At the DFT-PBEsol level, zinc-blende GaN (F$\bar{4}$3m, no. 216) shows a Poisson's ratio (Hill average) of 0.264, a Vickers hardness (empirical estimate) of 15.88 GPa, a longitudinal speed of sound in a polycrystal of 7.332 km/s, a transverse speed of sound in a polycrystal of 4.151 km/s and an elastic Debye temperature of 610.9 K. When GaN (F-43m) is measured, the Knoop hardness is 1830 kgf/mm², or 17.95 GPa (zincblende). When GaN (P63mc) is measured, the Poisson's ratio is 0.23 (biaxial strain, survey of literature data, x-ray lattice strain), the transverse speed of sound is 4.44 km/s (from the single-crystal elastic constants) and the Debye temperature is 600 K (298 K). When GaN (wurtzite, P63mc) is measured, the longitudinal speed of sound is 8 km/s.